rhombohedral BaCaTe2 (R-3m) by HSE06 → computed energy band gap 2.22 eV
tetragonal LaRhSn3 (I4mm), (100) facet, film thickness 9.5 Å by r2SCAN → computed energy band gap 0.00 eV
triclinic Ni2SeTe2 (P-1), (001) facet, film thickness 19.9 Å by HSEsol → computed energy band gap 0.00 eV
tetragonal MnFe2F8 (I-42m), (101) facet, film thickness 13.0 Å by PBEsol (remark: not the ground state) → computed energy band gap 0.00 eV
rhombohedral Ca3N2 (R-3c), (10-10) facet, film thickness 5.3 Å by TASK → computed energy band gap 0.98 eV [measured: bulk Ca3N2 (α, anti-bixbyite, Ia-3): band gap = 1.55 eV]
monoclinic OsTlOCl4 (C2/m), sheet, N = 2 layers by rVV10 → computed energy band gap 0.00 eV
orthorhombic BeGeN2 (Pna21) by MS-PBEl → computed energy band gap 3.94 eV [measured: BeGeN2 (Pmc21): band gap = 4.9 eV (powder, diffuse reflectance)]
hexagonal CaPtAs (P-6m2), (11-20) facet, film thickness 4.2 Å by r2SCAN → computed energy band gap 0.00 eV [measured: bulk CaPtAs (I41md): band gap = 0 eV (a metal, no gap)]